GGA-PBEsol gives As4 Ga4 Hg1 S1 (space group R3m, no. 160) (remark: doubtful: the gap is so narrow that the bands may be inverted) a m<sub>h</sub>* (harmonic average over directions) of 0.052 m_e.

PBEsol+DMFT gives Heusler-type Mn<sub>3</sub>Si (-2.4% strain applied along the [001] axis) a calculated band gap of 0.00 eV. In the lab, unstrained Mn3Si (Fm-3m) shows a band gap of 0 eV (metallic, no gap).

r²SCAN gives Cd7 S4 Se3 (space group R3m, no. 160) an E<sub>f</sub> of -0.79 eV atom⁻¹.

HISS predicts that CrB-type YSi has an average DOS within approximately ±0.2 eV of the Fermi level of 0.392 states/eV per atom and a mean Fermi speed of 5.675 10⁵ m/s.

r²SCAN gives Ba4 Se1 Te3 (space group Pmmm, no. 47) (6 GPa) a lowest zone-center optical phonon frequency (negative if imaginary) of 38.06 cm^-1, an orientationally averaged electronic relative permittivity ε<sub>r</sub>,∞ of 5.732 and a static refractive index n(0) averaged over directions of 2.394.

GGA-PBEsol predicts that Ag1 Ca1 Ge2 Pt1 (space group F222, no. 22) (keeping the SrPtAgGe<sub>2</sub> lattice) has a lowest zone-center optical phonon frequency (negative if imaginary) of 28.62 cm^-1.

GFN1-xTB (tight binding) predicts that rock-salt AgCl (-1.6% strain applied along the [111] axis) has a mean atomic volume of 21.7 Å3/atom. In the lab, unstrained AgCl (Fm-3m) shows a volume of 21.33 Å³/atom (diffraction).

HSE06 gives Al1 Co3 (space group Fm-3m, no. 225) (remark: doubtful: the run may have ended in a false, metastable or unconverged electronic or spin state; without LO-TO splitting) a top zone-centre optical mode of 340 cm^-1.